Task: estimate the HSE06+D3 result for C10H10F6ClN2P [C2/m] (shear strain of +3% between the [100] and [010] directions) (remark: doubtful: the differences between the cells may be largely numerical noise or rounding).
Answer: calculated energy band gap 5.5 eV

Q: What does PBEsol give for MoSeTe [Cm] ((100)-plane biaxial strain: -1.5%)?
A: The calculated energy band gap is 0.8 eV.

Q: What does r2SCANh give for ZrSnS2Se2 [Cm]?
A: The calculated energy band gap is 0.7 eV.

Q: What does LDA give for BaAg2GeS3Se [P21] ((100)-plane biaxial strain: -3%)?
A: The calculated energy band gap is 0.6 eV.

Task: estimate the SCAN+rVV10 result for Sc6SeTe8 [P3m1] ((0001)-plane biaxial strain: -1%).
Answer: calculated energy band gap 0.6 eV

Q: What does HSE06 give for Cd7Al [Fm-3m]?
A: The calculated energy band gap is 0.0 eV.

Task: estimate the GW (G0W0@PBEsol) result for wurtzite AlP [P63mc] (-2.25% (0001) biaxial strain, out-of-plane dimension fixed).
Answer: calculated energy band gap 2.7 eV
Experiment gives unstrained AlP (F-43m) a band gap of 2.5 eV (0 K).

Q: What does r2SCAN give for Mg2Pd2Ga3 [C2/m] (lattice parameters set to Mg2Ni2Ga3 values)?
A: The calculated energy band gap is 0.0 eV.

Task: estimate the HSE06 result for SrCu2O2 [I41/amd].
Answer: calculated energy band gap 3.3 eV
In the lab, it shows a band gap of 3.3 eV (298 K).

Q: What does vdW-DF-C09 give for HfScCu2Si2 [P21/m]?
A: The calculated energy band gap is 0.0 eV.

Task: estimate the HSE06 result for La2FeO4 [I4/mmm].
Answer: calculated energy band gap 0.0 eV

Task: estimate the HSE06 result for BaSrHg2Sb2 [P-3m1] (P = 4 GPa).
Answer: calculated energy band gap 0.0 eV

Q: What does HSE06 give for Cu4SiGeTe6 [Cm]?
A: The calculated energy band gap is 0.0 eV.

Q: What does optB88-vdW give for C3H5AuClN [P21/m]?
A: The calculated energy band gap is 3.8 eV.

Q: What does r2SCAN give for SrCuO2 [Cmcm] (-2.4% uniaxial strain along [001])?
A: The calculated energy band gap is 0.0 eV.
When SrCuO2 (Cmcm) is measured, the optical gap is 1.42 eV (roughly, for light polarised along the Cu–O chains, at 300 K, by optical absorption and photoreflectance, on a single crystal).

Q: What does optPBE-vdW give for C5H4N2Se2 [P21/m] (P = 1 GPa)?
A: The calculated energy band gap is 0.0 eV.

Q: What does r2SCAN give for YWAs3 [P21/m] ((001)-plane biaxial strain: -1%)?
A: The calculated energy band gap is 0.0 eV.

Q: What does HISS give for HfFeSi [P4/nmm]?
A: The calculated energy band gap is 0.0 eV.

Task: estimate the B3LYP result for CuAgSb2S4 [Pmn21].
Answer: calculated energy band gap 2.1 eV

Q: What does M08-SO give for In6S7 [P21/m] ((001)-plane biaxial strain: +1.5%) (remark: doubtful: the step to a band edge, which was taken from another method's bands, may not hold here)?
A: The calculated energy band gap is 2.8 eV.
Experiment gives unstrained In6S7 (P21/m) a band gap of 0.64 eV (single crystal, electrical conductivity and Hall coefficient against temperature).

Task: estimate the PBEsol result for Au6Si [R-3m].
Answer: calculated energy band gap 0.0 eV

Task: estimate the r2SCAN result for Ta3MnIr4 [Cmmm].
Answer: calculated energy band gap 0.0 eV

Q: What does v2-sregTM give for CoAgAu5 [R3m] (ferromagnetic configuration)?
A: The calculated energy band gap is 0.0 eV.

Q: What does r2SCAN give for TaW2Mo3Co7 [R3m]?
A: The calculated energy band gap is 0.0 eV.

Task: estimate the PBEsol result for GaAl3BN5 [Cm].
Answer: calculated energy band gap 2.9 eV

Q: What does LDA give for ZrTiPd2Si4 [Pm] ((001)-plane biaxial strain: -0.75%)?
A: The calculated energy band gap is 0.0 eV.

Task: estimate the HSE06 result for BAl3P4 [Amm2].
Answer: calculated energy band gap 1.7 eV

Task: estimate the HSE06 result for Ta7Ni [Im-3m] (+2.25% (110) biaxial strain, out-of-plane dimension fixed).
Answer: calculated energy band gap 0.0 eV

Q: What does AM05 give for Sc2VAsO8 [I-4]?
A: The calculated energy band gap is 2.5 eV.

Q: What does HSE06 give for SrLa3Te4 [Cmmm]?
A: The calculated energy band gap is 0.0 eV.

Q: What does HSE06 give for SnZnS2 [P63mc]?
A: The calculated energy band gap is 1.6 eV.

Task: estimate the HSE06+D3(BJ) result for Nb4SSe6Te [Cm].
Answer: calculated energy band gap 0.0 eV